Simulation summary

At the r2SCANh level, CuPN2 [I-42d] shows a theoretical Eg^dir of 3.31 eV, a crystal density of 5.34 g/cc and an E_compound − E_competing phases of -18 meV per atom.
At the HSE06 level, Ga7Ru(BF4)8 [#1] shows a theoretical Eg^dir of 3.07 eV.
At the HSE06 level, double perovskite Sr2AlSbO6 shows a theoretical Eg^dir of 4.23 eV.
At the r²SCAN level, PtGeS [#29] shows a theoretical Eg^dir of 1.60 eV.
According to HSE06, AlI3Cl6 [#15] has a theoretical Eg^dir of 2.56 eV and a theoretical band gap in the presence of spin-orbit coupling of 2.48 eV.
According to HSE06, LiHoS2 [#166] (remark: 4f levels left out) has a theoretical Eg^dir of 3.97 eV and a theoretical band gap in the presence of spin-orbit coupling of 2.78 eV.
At the HSE06 level, Y6MoO12 [#148] shows a theoretical Eg^dir of 3.72 eV.
At the HSE06 level, CuZnAuSnSe4 [#82] shows a theoretical Eg^dir of 0.39 eV and a theoretical band gap in the presence of spin-orbit coupling of 0.31 eV.
At the r2SCANh level, Sr6SnO8 [#225] shows a theoretical Eg^dir of 3.84 eV, a theoretical band gap in the presence of spin-orbit coupling of 3.72 eV, a crystal density of 4.96 g/cc and an E_compound − E_competing phases of 31 meV per atom.
At the HSE06 level, Pb2SeS [R-3m] shows a theoretical Eg^dir of 0.76 eV. Measurements on PbS0.5Se0.5 (alloy, Fm-3m) find a band gap of 0.33 eV (300 K).
According to HSE06, Tl3YS3 [#11] has a theoretical Eg^dir of 2.33 eV, a theoretical band gap in the presence of spin-orbit coupling of 1.77 eV, a crystal density of 6.25 g/cc and an E_compound − E_competing phases of -18 meV per atom.
According to HSE06, Lu2MnS4 [Fd-3m] has a theoretical Eg^dir of 2.65 eV and a theoretical band gap in the presence of spin-orbit coupling of 2.63 eV.
According to HSE06+D3, Zn2GeS4 [I-42m] has a theoretical Eg^dir of 3.77 eV, a theoretical band gap in the presence of spin-orbit coupling of 3.75 eV, a crystal density of 3.83 g/cc and an E_compound − E_competing phases of 4 meV per atom.
At the HSE06 level, SrTe3O8 [#84] shows a theoretical Eg^dir of 3.76 eV.
According to HSE06, thortveitite (Sc2Si2O7) [#12] has a theoretical Eg^dir of 6.62 eV.
According to r2SCAN+U+rVV10, Pb5Hf5O14 [#1] has a theoretical Eg^dir of 1.49 eV.